Simulation summary

C16H14O4S (P-1)
functional: r2SCAN+rVV10
calculated E_gap: 3.02 eV

CeI2Br (P21/m)
functional: r2SCAN+U
calculated E_gap: 1.69 eV

Ge-III
functional: DFT-HSE06
calculated E_gap: 0.94 eV

In-Ga compound In5Ga (Cmmm)
functional: DFT-r2SCAN
calculated E_gap: 0.00 eV

Pb2CdO2I2 (C2/m)
functional: DFT-HSE06
calculated E_gap: 3.03 eV

C5H7N2O3PZn (P21/c)
functional: r2SCAN+rVV10
calculated E_gap: 3.22 eV

C6H5N3O3 (P21/c)
functional: r2SCAN+rVV10
calculated E_gap: 2.48 eV

BaHgBe2F8 (barium mercury beryllium fluoride) (C2/m)
functional: DFT-HSE06
calculated E_gap: 5.64 eV

ZrF4 (zirconium fluoride) (P-1)
functional: DFT-HSE06
calculated E_gap: 7.75 eV

CsRbAg2HfSe4 (P2)
functional: DFT-HSE06
calculated E_gap: 2.68 eV

La-Mg compound La5Mg3 (Cmmm)
functional: DFT-r2SCAN
calculated E_gap: 0.00 eV

Ta4Mo3 (C2/m)
functional: DFT-r2SCAN
calculated E_gap: 0.00 eV

half-Heusler TiPtSn (F-43m)
functional: GW (G0W0 from r2SCAN)
calculated E_gap: 0.98 eV

Ba-Al-Sn compound Ba3Al2Sn4 (C2/m)
functional: DFT-r2SCAN
calculated E_gap: 0.00 eV

Ce4N2Te2S (C2/m)
functional: DFT-HSE06
calculated E_gap: 0.70 eV

La-Co-Ni compound La8Co3Ni2 (C2/m)
functional: DFT-r2SCAN
calculated E_gap: 0.00 eV

NH4AgMoSe4 (P1)
functional: DFT-HSE06
calculated E_gap: 1.40 eV

C10H14CuIS2 (C2/m)
functional: DFT-HSE06
calculated E_gap: 3.24 eV

Cu2MgSiS4 (I-42m)
functional: DFT-HSE06
calculated E_gap: 2.98 eV
experiment: Cu2MgSiS4 (Pmn21): optical gap = 3.2 eV (at an unstated temperature, by diffuse reflectance)

SrIBr2 (C2/m)
functional: DFT-HSE06
calculated E_gap: 2.73 eV

VRuAs (vanadium ruthenium arsenide) (Pnma)
functional: DFT-HSE06
calculated E_gap: 0.00 eV

Cd2OSe (I-42d)
functional: DFT-HSE06
calculated E_gap: 0.84 eV

SrCaAu2P2 (strontium calcium gold phosphide) (P-3m1)
functional: DFT-HSE06
calculated E_gap: 0.00 eV

Cs3Mg2CoH9 (cesium magnesium cobalt hydride) (C2/m)
functional: DFT-HSE06
calculated E_gap: 0.97 eV

AgMg2InSe4 (I-42m)
functional: GW (G0W0 from r2SCAN)
calculated E_gap: 2.63 eV

RbGaSnF6 (rubidium gallium tin fluoride) (P3)
functional: DFT-HSE06
calculated E_gap: 5.84 eV

Li-Mg-Pt-Zn compound Li4MgPt2Zn (P-4m2)
functional: DFT-r2SCAN
calculated E_gap: 0.00 eV

Ce2ONS (P3m1)
functional: DFT-HSE06
calculated E_gap: 0.96 eV

Gd2NF3 (Ibam)
functional: DFT-r2SCAN
calculated E_gap: 3.11 eV

CmI2Cl (C2/m)
functional: r2SCAN+rVV10
calculated E_gap: 2.75 eV

Na3Sr3AlAs4 (P63mc)
functional: DFT-HSE06
calculated E_gap: 1.45 eV

Pd8Sb2Se (C2/m)
functional: DFT-HSE06
calculated E_gap: 0.00 eV